formula; space group; system; method; remark; volume [Å³/atom]; expt.
KNaAsH; P3m1; -; PBEsol; -; 24; -
B3 V2; Cmcm, no. 63; (001) biaxial strain, ε = -2%; HSE06; -; 8; unstrained B3 V2 (Cmcm): volume 8.41 Å³/atom (diffraction)
As1 Hg1 Sb1; R3m, no. 160; -; PET-OMat-S (machine-learned potential); doubtful: it relaxed to a cell whose proportions differ from the given one's by over 8%; 31; -
Cu2 Mg1 Sn1; P4/mmm, no. 123; -; PET-OMAD-S (machine-learned potential); -; 16; -
Ag1 Au2 Sr1 Zn2; C2/m, no. 12; -; r2SCAN; -; 21; -
Mn1 O6 Sr2 Zr1; Fm-3m, no. 225; -; MS-B86bl; not the ground state; 13; -
C4 Cr1 Nb3; Pm-3m, no. 221; -; PBEsol; -; 11; -
Mg1 N2 Rh2 Sr1; P4/mmm, no. 123; -; PET-OMAD-S (machine-learned potential); -; 16; -
FrAgF5; C2/m; -; r2SCAN; -; 19; -
C1 Cs1 F1 O3 Pb1; P-6m2, no. 187; (0001) biaxial strain, ε = +0.5%; PBEsol+SOC; -; 18; unstrained C1 Cs1 F1 O3 Pb1 (P-6m2): volume 18.35 Å³/atom (293 K, diffraction)
GaAl2BP4; P3m1; -; HSE06; -; 18; -
Ca1 La1 Ni2 Si4; Amm2, no. 38; -; PBEsol; -; 17; -
AgCuBr6; R-3; -; LDA; -; 24; -
ordered Ge0.75Si0.25; R3m, no. 160; -; r2SCAN; -; 22; -
HfSe; I41md; -; vdW-DF3-opt1; -; 19; -
ordered In0.5Al0.5Sb; P-4m2, no. 115; -; revTPSS; -; 32; -